Calculated properties

At the HSE06 level, a neutral Mg monovacancy in Cs2MgI4 (I4/mmm, #139) (calculated in a cell of 35 atoms) (remark: doubtful) shows a total magnetic moment per cell of 2 μ_B.
At the r²SCAN level, the KBaSb(110) surface (F-43m, #216) (11.5-Å-thick slab) shows an electron affinity (EA) of 1.9 eV.
According to mTASK, a (101)-oriented surface of Rb2PdI6 (rubidium hexaiodopalladate) (I4/m, #87) (19.0-Å-thick slab) has an electron affinity (EA) of 4.8 eV.
At the vdW-DF3-opt2 level, a W-for-Zr substitution (next to 4 Au, 4 In and 4 Zr) in Zr3Au2In (P4/mmm, #123) (1-in-12 replacement) (remark: doubtful: it includes the strain energy of another functional's geometry) shows a substitution energy E_sub of 2.2 eV.
At the PBEsol level, a Sb-for-Sn substitution in PbSnO3 (lead metastannate) (R-3, #148) (1-in-8 replacement) shows a calculated widest gap in the density of states around E_F of 2.428 eV and a calculated energy separation between the highest filled and lowest empty states of 0.000 eV. Measurements on undoped PbSnO3 (Fd-3m) find a band gap of 2.8 eV (powder, UV-vis diffuse reflectance).
At the LDA level, a neutral In-on-Pd antisite (site 1 of 4) in Pd9CuIn2 (P4/mmm, #123) (calculated in a cell of 24 atoms) shows an electronic density of states near the Fermi level (within about 0.4 eV) of 0.773 states/eV per atom.
At the r²SCAN level, a neutral Co-on-Fe antisite in Fe2Co3 (I4/mmm, #139) (25-atom supercell, Fe-rich conditions) (remark: doubtful: it includes the strain energy of another functional's geometry) shows a formation enthalpy of 0.8 eV.
According to PBEsol, GaPTe2Se2 (P1, #1) has a volume of 28 Å3/atom.
According to r²SCAN, ordered Sc0.25In0.5Ga0.25N (R3m, #160) has an a-axis lattice constant of 3.202 Å and a lattice parameter c of 31.07 Å.
At the DD-RSH-CAM level, ordered AlP0.5As0.5 (Pca21, #29) shows a calculated widest gap in the density of states around E_F of 1.240 eV and a calculated energy separation between the highest filled and lowest empty states of 1.240 eV.
At the HSE06 level, SrCaNiZn (R3m, #160) (remark: doubtful) shows a mean Fermi velocity ⟨v_F⟩ of 5.394 10⁵ m/s.
At the HSE06 level, a Ga-for-Si substitution (site 1 of 8) in GeSi8C (R3m, #160) (1-in-32 replacement) shows a substitution energy E_sub of 0.9 eV.